- Al3NP2 [P3m1, No. 156], (11-20)-plane biaxial strain: +1.6%: HSE06 hybrid DFT calculated smallest direct gap 0.659 eV
- rock-salt CTa [Fm-3m, No. 225], 7.5 GPa: GGA-PBEsol volume 10.7 Å³ per atom [measured: CTa (Fm-3m) at ambient pressure: volume 11.04 Å³/atom (diffraction)]
- AlInN2 [R3m, No. 160], (0001)-plane biaxial strain: -1.5%: GGA-PBE calculated band gap 0.79 eV [measured: Al0.5In0.5N (alloy, wurtzite, P63mc): optical gap 2.56 eV (film, sputtered on sapphire, degenerate n-type 10^20-10^21 cm-3, Burstein-Moss shifted)]
- zinc-blende InP, (001)-plane biaxial strain: -1%: GGA-PBEsol volume 25.2 Å³ per atom [measured: unstrained InP (F-43m): volume 25.03 Å³/atom (diffraction)]
- CaSr3 [Pm-3m, No. 221]: GGA-PBEsol (remark: doubtful: the average over energy may be far from the value at the Fermi level itself, and can even change the other way) density of states within about 0.4 eV of the Fermi level 1.259 states/eV per atom
- CGe2Si [P-4m2, No. 115], (001)-plane biaxial strain: -3%: GGA-PBEsol density of states within about 0.2 eV of the Fermi level 0.110 states/eV per atom, shear modulus (Hill average) 69.35 GPa, Young's modulus (Hill average) 176.7 GPa, elastic constant C11 212.6 GPa, elastic constant C12 82.55 GPa, elastic constant C13 87.96 GPa
- Hg [P6/mmm, No. 191]: GGA-PBE volume 30.0 Å³ per atom [measured: Hg (P21/c): volume 45.13 Å³/atom (diffraction)]
- IrO2 [P4_2/mnm, No. 136], 3 GPa: GGA-PBE volume 10.8 Å³ per atom [measured: IrO2 (P42/mnm) at ambient pressure: volume 10.68 Å³/atom (diffraction)]